Computed values

According to r²SCAN, TiAu2 [I4/mmm, #139] (-0.75% equibiaxial strain in (110)) has a net magnetic moment μ of 0.17 μ_B/atom.

At the r2SCAN+rVV10 level, barium platinate (BaPtO3) [P63/mmc, #194] shows a V/N of 15.1 Å^3/atom.

According to r2SCAN+D3(BJ)-ATM, monoclinic benzene (C6H6) (-1.5% equibiaxial strain in (001)) (remark: doubtful) has a harmonic mean of the directional hole effective masses of 2.429 m_e.

According to PET-OMat-S (machine-learned potential), Ca2MnN3 [P-1, #2] has a Voigt–Reuss–Hill shear modulus of 49.34 GPa, a Young's modulus (Voigt–Reuss–Hill average) of 126.8 GPa, a Poisson's ratio (Voigt–Reuss–Hill average) of 0.285, a longitudinal sound speed in the polycrystalline material of 6.731 km s⁻¹, a polycrystalline transverse sound velocity of 3.691 km s⁻¹ and a Debye temperature from elastic constants of 514.1 K.

At the vdW-DF3-opt1 level, Pb3MgHg2Te6 [Cmmm, #65] shows an electronic DOS in a window of about ±0.4 eV centered on the Fermi energy of 0.324 states/eV per atom.

At the HSE06+D3(BJ) level, silicon(IV) sulfide (SiS2) [P-3m1, #164] (constrained to the SiSe2 lattice) shows a strong optical absorption onset E_onset at 10 μm⁻¹ of 4.114 eV, a R at 589 nm of 20.06 %, a n(589 nm) of 2.623, an absorption index k at 589 nm of 0.000, a n(193 nm) of 3.520 and an absorption index k at 193 nm of 1.759.

According to r²SCAN, TaNb2MoC4 [P1, #1] (ordered, space group P1) has a ρ of 9.613 g/cm3, a mean nearest-neighbor separation of 2.176 angstrom, a lattice parameter a of 5.436 angstrom, a cell length b of 6.283 angstrom and a c of 6.310 angstrom.

According to r2SCAN+rVV10, Au6Cu2Zn [Fmmm, #69] has a V/N of 15.5 Å^3/atom.

According to BEEF-vdW, Ru4IrCo [P3m1, #156] (-2.4% [11-20] uniaxial strain) has an electronic DOS in a window of about ±0.2 eV centered on the Fermi energy of 0.985 states/eV per atom, a degree of spin polarisation around EF of -1.69 %, a largest local spin magnetic moment μ_spin of 1.481 Bohr magnetons, a strain energy of 12.26 meV atom⁻¹ and a σ_uniaxial (tensile > 0) of -12.08 GPa.

According to r²SCAN, Sn4SSe2Te [P4/mmm] (remark: without LO-TO splitting) has a maximum zone-center phonon frequency (no LO-TO splitting) of 164 cm^-1.

According to r²SCAN, GaAlBi2 [Pmm2, #25] (+1.5% equibiaxial strain in (001)) has a V/N of 32.6 Å^3/atom.

According to MS-PBEl, Co4Fe3Ni [P-4m2, #115] (pressurized to 6 GPa) has a net magnetic moment μ of 1.93 μ_B/atom.

According to rVV10, C8H4N2Se2 [P21/c, #14] (constrained to the C8H4N2S2 lattice) has a harmonic mean of the directional hole effective masses of 2.264 m_e.

According to PET-OMAD-S (machine-learned potential), TaW3 [Immm, #71] (+1.5% equibiaxial strain in (100)) has a V/N of 16.4 Å^3/atom.

According to vdW-DF-cx, HgSiS [P3m1, #156] has a calculated min. direct gap of 1.196 eV.

According to r²SCAN, ZrV2 [P6/mmm, #191] has a V/N of 16.8 Å^3/atom. Measurements on ZrV2 (Fd-3m) find a volume of 17.09 Å³/atom (diffraction).